Simulation summary

rhombohedral LaGaO3 [R-3c, #167], element: O, temperature: 1200, vacancies: 2; PET-MAD corrected by r2SCAN+U, by classical dynamics; base-10 logarithm of the oxygen tracer diffusivity D* (or its upper bound) at 1200 K and 2% vacancies on the O sublattice, by MD using a DFT-corrected machine-learning potential: -6.12 cm²/s; log O-ion conductivity (or upper bound) at 1200 K with 2% O vacancies: -0.55 log₁₀ of S/cm; activation energy of oxygen self-diffusion with 2% vacancies on the oxygen sublattice from molecular dynamics with a DFT-corrected interatomic potential: 0.43 eV
Cs2CaI4 [I4/mmm, #139]; r2SCAN+rVV10; volume: 49.9 Å3/atom
Ba2Y2O5 [C2/m]; r2SCAN; shear modulus of elasticity: 44 GPa; E: 116 GPa
BaBeH4 [Pnma, #62], (210)-oriented surface; r2SCAN; specific surface energy: 0.40 J/m²
Ga2Mo3O12 [R-3, #148], (01-12)-oriented surface, on: cation; r2SCAN; ΔE_ads(H2O) at a metal/metalloid cation site: -1.14 eV
Y4In2Se7 [P21/m, #11], (001)-oriented surface; r2SCAN+rVV10; ionisation energy: 5.70 eV
CsSe3S3 [P-1, #2]; r2SCAN+rVV10; volume: 30.6 Å3/atom
Na2Ca6Mn8H3Si15BO45 [P1, #1], (110)-oriented surface; r2SCAN+U; specific surface energy: 0.83 J/m²
Ca2Si [Fm-3m, #225]; HSE06; calculated E_gap: 1.02 eV [experiment: Ca2Si (Pnma): band gap 0.9 eV (298 K, from conductivity slope or optical absorption edge, not stated which)]
double perovskite LiBa2OsO6; r2SCAN+U; maximum local magnetic moment: 0.46 μ_B; magnetization: 0.09 T; energy by which FM order is favored over the best competing order: 5 meV per magnetic atom
Ti5TaPd8 [P4/mmm]; r2SCAN; volume: 15.6 Å3/atom
Pb5Ta4O15 [P-3m1, #164]; HSE06; calculated E_g (direct): 4.08 eV; ρ: 10.21 g/cm³; signed distance to the hull of all other phases (positive above): 56 meV/atom
TaMo2Sb [P4/nmm, #129], (001)-oriented surface; r2SCAN; specific surface energy: 0.18 J/m²
Mg2SeS [P-6m2], (10-11) surface; r2SCAN+rVV10; specific surface energy: 0.86 J/m²
Y4Si2O7S3 [I41/amd, #141]; r2SCAN; volume: 14.5 Å3/atom [experiment: volume 14.46 Å³/atom (100 K, diffraction)]
PbNb2Mo4S12 [Pnnm, #58]; r2SCAN+rVV10; bulk modulus B_0: 54 GPa
AgMgCdAlS4 [I-4]; HSE06; calculated E_g (direct): 3.02 eV
Li5BiMgSn5O16 [C2221], (001) surface, on: anion; r2SCAN; adsorption energy of atomic hydrogen on a surface anion: -2.63 eV
BaLaTi2N4 [P4mm, #99]; r2SCAN; E_f: -1.56 eV atom⁻¹
InAlSi2Se4S2 [P1, #1]; HSE06; calculated E_gap: 3.26 eV
Na4RuIr3Si4 [P-42m, #111], (001)-oriented surface, slab: large; r2SCAN; H adsorption energy (r2SCAN): -0.59 eV; *CO adsorption energy ΔE from r2SCAN: -0.52 eV; r2SCAN adsorption energy of H relative to that of CO: -0.08 eV
MgZn2Be3S6 [Pc, #7]; r2SCAN, without spin-orbit coupling, over all directions; electron band mass: 0.57 m_0
Mg36Hf4BiN3 [P-3m1, #164]; r2SCAN; volume: 21.3 Å3/atom
MgBe12C5N2 [I-4m2], interstitial H; the study of a defect (r2SCAN+rVV10, against HSE06's band edges); defect formation energy (DFE) with E_F at the center of the band gap, under defect-favoring growth conditions: 2.22 eV